First-principles data

With PBEsol, we obtain for Ta$_7$In (No. 225) (remark: doubtful: the average over energy may be far from the value at the Fermi level itself, and can even change the other way) an electronic density of states near the Fermi level (within about 0.2 eV) of 1.156 states/eV per atom.
Calculations on Pb$_2$CaMoO$_6$ (No. 12) with PBEsol (remark: without LO-TO splitting) yield a highest optical phonon frequency at Γ of 756 1/cm.
With PBEsol0, we obtain for HfSn2S4Se2 (Cm) a calculated lowest direct bandgap of 2.174 eV.
Calculations on antifluorite K$_2$S with PBEsol yield a softest optical mode frequency at q = 0 (negative if unstable) of 126.9 1/cm, a κ$_l$,avg (300 K) of 3.712 W/(m·K) and a mean phonon thermal conductivity κ$_{ph}$ at 300 K, excluding phonon-isotope scattering of 3.738 W/(m·K).
With rev-vdW-DF2, we obtain for Pt$_2$Ge (No. 139) a calculated band-gap energy of 0.00 eV.
Calculations on AgBO$_2$ (No. 122) with rev-vdW-DF2 yield a θ$_D$^el of 554.3 K.
With SCAN+rVV10, we obtain for Tl$_4$Cu$_3$AgS$_4$ (No. 121) a directionally averaged hole effective mass (harmonic mean) of 0.599 mₑ.
With PBEsol, we obtain for Fe$_2$AlSi (No. 123) (-2.4% biaxial strain in the (100) plane) an electronic density of states near the Fermi level (within about 0.2 eV) of 0.827 states/eV per atom, a Fermi-surface average of v$_F$ of 2.892 10⁵ m/s, a strain energy of 15.94 meV/atom and an average in-plane normal stress (+ tensile, − compressive) of -10.26 GPa.
With HSE06, we obtain for Cs$_2$PbZnF$_6$ (No. 225) (on the lattice of Rb2PbZnF6) a calculated band-gap energy of 5.78 eV.
Calculations on SiCN2 (Pmn21) with PET-OMat-S (machine-learned potential) yield a speed of sound (shear waves, polycrystal) of 7.235 km/s and a θ$_D$^el of 1140 K.
Calculations on Ba$_4$Ag$_3$AuAs$_2$P$_2$ (No. 44) with PET-OMat-S (machine-learned potential) yield an E$_f$ of -0.79 eV per atom.
With r2SCAN, we obtain for SrMgAl$_4$ (No. 191) (-2% uniaxial strain along [11-20]) (remark: doubtful: the k-mesh, or the interpolation on it, may be too coarse) a strain energy of -0.797 meV/atom and a uniaxial stress (+ tensile, − compressive) of -0.282 GPa.
Calculations on ScZr$_2$ (No. 139) with vdW-DF2 yield an elastic stiffness constant C$_{33}$ of 96.89 GPa, an elastic stiffness constant C$_{44}$ of 36.46 GPa, a polycrystalline Poisson's ratio ν (Hill average) of 0.343, a longitudinal wave speed c$_L$ in a polycrystal of 4.578 km/s, a speed of sound (shear waves, polycrystal) of 2.238 km/s and a θ$_D$^el of 257.9 K.
Calculations on LuO2 (C2/m) with r2SCAN yield a calculated lowest direct bandgap of 4.318 eV.
With PBEsol, we obtain for A15 Mo3Sn (Pm-3n) (-3% biaxial strain in the (001) plane) a V/N of 15.6 Å^3/atom.
With HSE06, we obtain for ZrAgGa (No. 12) an E$_f$ of -0.34 eV per atom.
With HSEsol+SOC, we obtain for TaMo$_3$CN (No. 8) a calculated band-gap energy of 0.00 eV.
With r2SCAN, we obtain for SrPdCuGe2 (I-4m2, #119) an electron-phonon resistivity at 300 K of 23.3 uOhm cm.
Calculations on Cu$_2$ZnPbSe$_4$ (No. 82) (at 4 GPa) with PET-OMat-S (machine-learned potential) yield a V/N of 23.1 Å^3/atom.
Calculations on WNi$_2$Pt$_2$ (No. 12) with SCAN (remark: doubtful: it includes the strain energy of another functional's geometry) yield an E$_f$ of -0.28 eV per atom.
Calculations on LaYS$_2$ (No. 160) with PBEsol yield an E$_f$ of -2.14 eV per atom.
With r²SCAN+D3(BJ), we obtain for Na$_2$LiMoF$_6$ (No. 225) an electron band mass of 0.59 mₑ.
Calculations on A15 V3Pt (Pm-3n) (+1.6% biaxial strain in the (001) plane) with r2SCAN yield a calculated band-gap energy of 0.00 eV. Experiment gives unstrained V3Pt (Pm-3n) a band gap of 0 eV (a metal, no gap).
Calculations on BaSr$_2$NiSi$_2$O$_8$ (No. 164) with r²SCAN+rVV10 yield a directionally averaged hole effective mass (harmonic mean) of 3.569 mₑ and a max. atomic spin moment m$_s$ of 1.736 μB.